First-principles data

Mn₂PtNi₅ (space group P4/mmm, tetragonal), under uniaxial strain of -3% in the [100] direction
functional: GGA-PBEsol
total magnetic moment per atom: 1.1 μB/atom

InTe, sheet
functional: GGA-PBEsol
IP: 5.5 eV

zinc-blende CuCl (space group F4̄3m, cubic), under uniaxial strain of -1% in the [001] direction
functional: MACE-MPA-0 (machine-learned potential)
remark: without LO-TO splitting
ω_max(Γ): 145 1/cm
experimental value: unstrained CuCl (F-43m): highest zone-centre phonon = 166 cm⁻¹ (4.2 K, inelastic neutron scattering)

Mn₂AlP (space group P2₁, monoclinic)
functional: GGA-PBE
formation enthalpy: -0.4 eV per atom

monoclinic LiYO2 (space group P21/c), +2.4% biaxial strain in the (001) plane
functional: HSE06@PBE
calculated bandgap: 5.6 eV

Ba₃GeSe₄ (space group P4/mmm, tetragonal)
functional: PET-OMAD-S (machine-learned potential)
wavenumber of the lowest-lying optical phonon at the Brillouin zone centre (negative if imaginary): -134.4 1/cm

cubic CsPbCl₃ (space group Pm3̄m, cubic), biaxial ε_∥ = +0.8%, (001) plane
functional: HSE06@PBE
calculated bandgap: 2.8 eV

La₂LuAlO₆ (space group R3̄, rhombohedral), biaxial ε_∥ = -2.25%, (0001) plane
functional: GGA-PBE
V/N: 13 Å³/atom

Pb₂SnHgTe₄ (space group I4/mmm, tetragonal)
functional: r²SCAN
remark: doubtful: it includes the strain energy of another functional's geometry
formation enthalpy: -0.3 eV per atom

Al₅PAs₃Sb (space group Cm, monoclinic)
functional: GFN1-xTB (tight binding)
V/N: 22 Å³/atom

HfSiO₄ (space group Cmmm, orthorhombic)
functional: PET-OMat-S+D3(BJ) (machine-learned potential)
wavenumber of the lowest-lying optical phonon at the Brillouin zone centre (negative if imaginary): 135.3 1/cm

InAlN₂ (space group P3m1, trigonal), pressure: 10 GPa
functional: GGA-PBEsol
remark: without LO-TO splitting
ω_max(Γ): 764 1/cm

YLuAl₂O₆ (space group I4̄2m, tetragonal), in the unit cell of LaLuAl₂O₆
functional: HSEsol
calculated bandgap: 5.2 eV

W₂SSe₃ (space group P3m1, trigonal)
functional: SevenNet-l3i5+D3(BJ) (machine-learned potential)
V/N: 19 Å³/atom

Ge3Si5 (space group Cm), +3% uniaxial strain along [100], other dimensions held
functional: Tersoff (force field)
elastic strain energy: 10.29 meV per atom
σ (uniaxial, tension positive): 5.097 GPa

CoRhNiAl₃ (space group P3m1, trigonal), in the unit cell of IrRhNiAl₃
functional: GGA-PBEsol
mean nearest-neighbor separation: 2.526 Å
average Co-site bond length (14 nearest neighbors): 2.723 Å